ordered Ga0.5Al0.5P (space group Pmm2, no. 25) was studied in PET-MAD-S 1.6 (machine-learned potential), where its volume equals 20 Å³/atom.

Within SevenNet-0 (machine-learned potential), Hf2ZrTiO8 (hafnium zirconium titanium oxide) (space group Pmm2, no. 25) (at 5 GPa) is found to have a volume of 11 Å³/atom.

Within GGA-PBEsol, MoHfCN (space group P3m1, no. 156) is found to have a volume of 11 Å³/atom.

Within GGA-PBEsol, WC-type tungsten mononitride is found to have a volume of 10 Å³/atom. Experiment gives WN (P-6m2) a volume of 10.23 Å³/atom (diffraction).

CuAu-ordered In0.5Ga0.5P (-1% biaxial strain in the (001) plane) was studied in LDA, where its volume equals 22 Å³/atom.

intermetallic Ti2Ta2NbCo5 (space group P4/mmm, no. 123) was studied in PET-OMAD-S (machine-learned potential), where its volume equals 13 Å³/atom.

zinc blende tantalum carbide was studied in RPBE, where its volume equals 14 Å³/atom. Experiment gives TaC (Fm-3m) a volume of 11.04 Å³/atom (diffraction).

delta2-molybdenum mononitride (+1.6% biaxial strain in the (11-20) plane) was studied in GGA-PBEsol, where its volume equals 10 Å³/atom. Measurements on unstrained MoN (P63mc) find a volume of 10.01 Å³/atom (diffraction).